Computed values

Calculations on KGeF2Cl in P21/m with vdW-DF2 (remark: doubtful: it includes the strain energy of another functional's geometry) yield an energy of formation of -2.30 eV/atom. With r2SCAN+SOC, we obtain for the (110) surface of RuIr5 in P4/mmm (3.8 Å film) a work function of 5.57 eV. With r2SCAN+SOC, we obtain for a cadmium dopant on a magnesium site (CdMg) in MgLa2Pd3As4 (magnesium lanthanum palladium arsenide) in P-4m2 (1 in every 4 substituted) a density of states within about 0.4 eV of the Fermi level of 0.327 states/eV per atom. Calculations on Hg5S2Se2Te in I-4m2 with PET-MAD-S 1.6 (machine-learned potential) yield a bulk modulus of 47 GPa. With MS0, we obtain for the (10-10) surface plane of Mg-Y-Au compound Mg3Y2Au4 in P-3m1 (thickness t = 8.2 Å) (remark: doubtful) a density of states within about 0.2 eV of the Fermi level of 0.580 states/eV per atom. Calculations on a 2D form of HfZrNbS6 (hafnium zirconium niobium sulfide) in P312 (4-layer slab) with HSEsol yield a work function of 5.48 eV. Calculations on NiAs-type IrSn in P63/mmc with WC yield a density of states within about 0.2 eV of the Fermi level of 0.394 states/eV per atom and a mean Fermi velocity of 7.931 10⁵ m/s. With EAM (force field), we obtain for the W-Mo compound W2Mo5 in I4/mmm a lowest optical phonon at the zone centre (negative if imaginary) of 86.24 cm⁻¹. Calculations on Ti2GaC (titanium gallium carbide) in R-3m with HISS yield a density of states within about 0.4 eV of the Fermi level of 0.249 states/eV per atom. Calculations on a copper dopant on a zinc site (CuZn) (site 1 of 2) in La4Zn3Si5 (lanthanum zinc silicide) in P-6m2 (1 in every 9 substituted) with HSE yield a density of states within about 0.4 eV of the Fermi level of 0.380 states/eV per atom. With GGA-PBEsol, we obtain for the (11-20) surface of KTe in P63/mmc (8.3 Å film) an ionization energy of 3.83 eV. In experiments on MnS2 (pyrite, Pa-3), the ordered moment is 5 μB (for Mn). Calculations on MnS2 in R-3m with DFT-LDA (remark: doubtful: it relaxed to a cell whose proportions differ from the given one's by over 8%) yield a density of states within about 0.2 eV of the Fermi level of 0.544 states/eV per atom, a mean Fermi velocity of 3.081 10⁵ m/s, a spin polarisation near the Fermi level of -17.11 %, a largest spin moment on one atom of 2.327 μB, a magnetocrystalline anisotropy (positive for an easy axis) of -0.068 meV/atom and a magnetocrystalline anisotropy per volume (positive for an easy axis) of -0.626 MJ/m³. With WC, we obtain for In8N5P3 in Pm a density of states within about 0.4 eV of the Fermi level of 0.076 states/eV per atom. Calculations on the Ta-Nb-V compound Ta2Nb5V5 in P2/m with rev-vdW-DF2 (remark: doubtful: it includes the strain energy of another functional's geometry) yield an energy of formation of 0.08 eV/atom. Calculations on a (001)-oriented IrPTe surface in P21/c (thickness t = 12.1 Å) with DFT-LDA yield an electron affinity of 4.87 eV. Calculations on an indium dopant on an iron site (InFe) in a sheet of Fe2Ga2S5 (iron gallium sulfide) (1 in every 8 substituted) with r²SCAN (remark: not the ground state) yield a lattice constant a of 3.663 Å, a height between the outermost atoms of 11.90 Å, a mean distance from the doped site to its 7 nearest neighbours of 2.680 Å and a change in area per atom of 8.339 %. Calculations on the (0001) surface of Sr2PtSn6 in P-3m1 (12.0 Å film) with r2SCAN+SOC (remark: doubtful) yield a density of states within about 0.2 eV of the Fermi level of 0.547 states/eV per atom. Experiment gives undoped SnCaO3 (R-3) a band gap of 4.4 eV (powder, optical absorption). With HSE, we obtain for an iron dopant on a tin site (FeSn) in ilmenite-type SnCaO3 (1 in every 8 substituted) (remark: doubtful) a computed widest gap near the Fermi level of 2.701 eV. Calculations on LaPdZn in Pnma with GGA-PBEsol yield a volume of 20.7 Å³/atom. Calculations on the (11-20) surface of RbGeVCl6 in P312 (6.5 Å film) with DFT-LDA (remark: doubtful: it includes the strain energy of another functional's geometry) yield a surface energy of 0.23 J/m2. Calculations on a silicon dopant on an aluminum site (SiAl) in TiW2AlC2 (titanium tungsten aluminum carbide) in P63/mmc (1 in every 8 substituted) with PET-OMat-S (machine-learned potential) yield a substitution energy of 0.38 eV. Calculations on the (010) surface plane of Cr-Rh compound CrRh5 in Cmmm (thickness t = 5.6 Å) with r²SCAN yield a density of states within about 0.2 eV of the Fermi level of 1.232 states/eV per atom, a spin polarisation near the Fermi level of 24.62 % and a largest spin moment on one atom of 2.437 μB. Calculations on ZnLiPO4 in I-4 with MACE-MPA-0 (machine-learned potential) yield an elastic constant C44 of 41.88 GPa, a Poisson's ratio (Hill average) of 0.295, a longitudinal speed of sound in a polycrystal of 5.659 km/s, a transverse speed of sound in a polycrystal of 3.050 km/s and an elastic Debye temperature of 437.4 K. With GGA-PBEsol, we obtain for the (11-20) surface plane of Ba-Cu-Bi compound BaCuBi in P-6m2 (thickness t = 6.9 Å) a work function of 3.27 eV.